We ran r2SCAN+rVV10 on Sr3Os2Tc2O12 (R32, #155) and found that its formation enthalpy is -2.09 eV per atom.
When NaTl (Fd-3m) is calculated with DFT-PBE, the theoretical VBM–CBM gap is 0.00 eV.
When MgPb5 (Cmcm, #63) is calculated with DFT (r2SCAN), the mass per unit volume is 9.25 g cm⁻³, the decomposition energy (negative if stable) is 43 meV atom⁻¹, the energy of cohesion is 2.63 eV per atom and the N(EF) is 0.45 per eV per atom.
When Ca5Ni2N6 (I4/mmm, #139) is calculated with DFT (r2SCAN), the theoretical VBM–CBM gap is 0.00 eV.
We ran DFT (r2SCAN) on LaNi2Sb2 (I4/mmm, #139) and found that its mass per unit volume is 8.05 g cm⁻³, its decomposition energy (negative if stable) is 45 meV atom⁻¹, its energy of cohesion is 4.36 eV per atom and its N(EF) is 0.40 per eV per atom.
We ran DFT (r2SCAN) on BiOF (P4/nmm, #129) and found that its formation enthalpy is -1.78 eV per atom.
We ran r2SCAN linear response, Monte Carlo on CsCoFeO4 (P2221, #17) and found that its AFM transition temperature T_N from linear-response Jij is 1465 K.
We ran r2SCAN+rVV10 on AgBI4 (P-42c, #112) and found that its mass per unit volume is 4.74 g cm⁻³ and its energy of cohesion is 2.63 eV per atom.
We ran DFT (r2SCAN) on RbU2O6 (Ima2) and found that its volume per atom is 18.4 Å³ per atom.
We ran DFT (r2SCAN) on LaHSe (P63/mmc) and found that its mass per unit volume is 6.12 g cm⁻³ and its decomposition energy (negative if stable) is -101 meV atom⁻¹.
When NaZnGe (P63/mmc) is calculated with DFT (r2SCAN), the mass per unit volume is 4.60 g cm⁻³, the decomposition energy (negative if stable) is 89 meV atom⁻¹, the energy of cohesion is 2.22 eV per atom and the N(EF) is 0.33 per eV per atom.
We ran DFT (r2SCAN) on UOs2Be2 (I4/mmm, #139) and found that its formation enthalpy is 0.02 eV per atom.
When orthorhombic perovskite SmScO3 is calculated with DFT-PBE (remark: 4f levels left out), the theoretical smallest valence-to-conduction band separation at the same k-point is 4.42 eV. As measured, SmScO3 (Pnma) has a band gap of 5.55 eV (film, ellipsometry).
When CaLa2Al (Cmcm) is calculated with DFT (r2SCAN), the net spin moment is 0.07 Bohr magnetons per atom.
We ran DFT (r2SCAN) on BeSiAsP (I212121, #24) and found that its bulk modulus B is 91 GPa.
We ran DFT-PBE on YBiSe3 (P2/m, #10) and found that its mass per unit volume is 5.58 g cm⁻³, its decomposition energy (negative if stable) is 37 meV atom⁻¹ and its energy of cohesion is 4.03 eV per atom.
We ran r2SCAN+rVV10 on Sr(OH)F (Pnma, #62) and found that its mass per unit volume is 4.43 g cm⁻³, its decomposition energy (negative if stable) is -2 meV atom⁻¹ and its energy of cohesion is 4.87 eV per atom.
We ran DFT (r2SCAN) on Th2RuRhGe2 (Imm2, #44) and found that its mass per unit volume is 10.46 g cm⁻³, its decomposition energy (negative if stable) is 54 meV atom⁻¹, its energy of cohesion is 6.04 eV per atom and its N(EF) is 0.58 per eV per atom.
We ran r2SCAN+rVV10, under hydrostatic pressure on ScPtP (F-43m, #216) and found that its hydrostatic bulk modulus is 143 GPa.
When La2U3O12 (P-3m1, #164) is calculated with the learned potential PET-OMATPES, at its own relaxed structure and not DFT's, the volume V after geometry optimisation with a machine-learned force field is 13.64 Å³ per atom, the ML-potential energy of formation for structures optimised with the same potential is -3.449 eV per atom and the ML-potential decomposition energy (negative if stable, all structures relaxed with the same potential) is 42 meV atom⁻¹.
When RbCdTl2P3 (P42/mmc, #131) is calculated with DFT (r2SCAN), the net spin moment is 0.00 Bohr magnetons per atom.
We ran r2SCAN+U on MgCoO2 (Pna21, #33) and found that its mass per unit volume is 4.02 g cm⁻³.
We ran r2SCAN+rVV10 on Cs3Au3As2 (R-3m) and found that its formation enthalpy is -0.59 eV per atom.
We ran r2SCAN+rVV10 on LiF (P63/mmc, #194) and found that its theoretical VBM–CBM gap is 8.49 eV. As measured, LiF (Fm-3m) has a band gap of 14.2 eV.
We ran r2SCAN+U on MoP2O8 (C2, #5) and found that its formation enthalpy is -2.18 eV per atom.
We ran r2SCAN+U on Mn2F5 (P-1, #2) and found that its largest atom-resolved magnetic moment is 4.07 Bohr magnetons, its magnetisation μ0M is 0.00 T and its E(lowest non-FM order) − E(FM) is -11 meV per magnetic atom.
When NpOS (P4/nmm, #129) is calculated with DFT (r2SCAN), the bulk modulus B is 137 GPa.
We ran DD-r2SCANH with spin-orbit coupling on NaGe2N3 (Imm2, #44) and found that its theoretical VBM–CBM gap is 3.15 eV.
We ran r2SCAN+D4 on BiCuSe2 (Pnma, #62) and found that its mass per unit volume is 7.24 g cm⁻³ and its decomposition energy (negative if stable) is 25 meV atom⁻¹.
When GdLuCu2Ge2 (Pmn21, #31) is calculated with DFT (r2SCAN), the net spin moment is 1.18 Bohr magnetons per atom.
We ran DFT (r2SCAN) on TaW4Ge2Si (I4/mcm, #140) and found that its bulk modulus B is 248 GPa.
We ran r2SCAN+rVV10 on Na4SnS4 (P-421c, #114) and found that its mass per unit volume is 2.69 g cm⁻³, its decomposition energy (negative if stable) is -26 meV atom⁻¹ and its energy of cohesion is 3.41 eV per atom. Experiment gives it a density of 2.637 g/cm³ (tetragonal, calculated from X-ray cell).